Calculated properties

ordered In0.25Ga0.75P0.75Sb0.25 in R3m
functional: DFT-r2SCAN
remark: without LO-TO splitting
top zone-centre optical mode: 356 cm⁻¹

ordered ZnS0.25Se0.25Te0.5 in I-42m
functional: DFT-r2SCAN
remark: without LO-TO splitting
top zone-centre optical mode: 275 cm⁻¹

cubic perovskite SrFeO3 in Pm-3m
functional: DFT-HSE06
remark: without LO-TO splitting
top zone-centre optical mode: 534 cm⁻¹
expt.: highest zone-centre phonon 559 cm⁻¹ (cubic perovskite, 300 K, far-infrared ellipsometry)

ZnTeO4 in P2/c
functional: DFT-r2SCAN
remark: without LO-TO splitting
top zone-centre optical mode: 787 cm⁻¹